NiSbTe (Pmn21) by DFT-HSE06 → calculated band gap 0.00 eV
Na2HPS4 (P1) by TASK → conduction-band effective mass 1.09 m_0
MgGe2S2Se (Immm) by DFT (LDA) → ΔEf -0.67 eV atom⁻¹
Cu2HgPbS2Te2 (Fmm2) by WC (remark: doubtful: it includes the strain energy of another functional's geometry) → ΔEf -0.12 eV atom⁻¹
bcc SF6 (Im-3m) by HSE06+BSE → electron–hole binding energy of the lowest direct excitonic state 4.786 eV, optical gap (lowest bright exciton) 6.441 eV, index of refraction at 589 nm (excitons included) 1.385
Mg2Cd2HgTe5 (Imm2) by DFT (LDA) (remark: doubtful: it includes the strain energy of another functional's geometry) → ΔEf -0.49 eV atom⁻¹
Y6P3Te2S (C2/m) by optB88-vdW → ΔEf -1.81 eV atom⁻¹
YIn3 (P63/mmc) by DFT-r2SCAN → atomic volume 24.7 Å³ per atom [lab value: YIn3 (Pm-3m): volume 24.33 Å³/atom (diffraction)]
MnCo5Pt2 (I4/mmm) by DFT-PBEsol → frequency of the lowest Γ-point optical mode (negative values denote imaginary frequencies) 75.56 cm⁻¹
B19 TiPt (Pmma), -2% biaxial strain in the (001) plane by MACE-MPA-0 (machine-learned potential) → strain energy Es 12.81 meV atom⁻¹, average in-plane normal stress (+ tensile, − compressive) -6.790 GPa
NbFe5 (F-43m), 6 GPa by r²SCAN+rVV10 → DOS near EF (about ±0.2 eV) 0.646 states/eV per atom, spin polarization near the Fermi level -34.81 %, maximum spin magnetic moment on a single atom 3.047 μB
cubic BaSnO3 (Pm-3m) by DFT-PBEsol → atomic volume 14.0 Å³ per atom [lab value: volume 13.87 Å³/atom (diffraction)]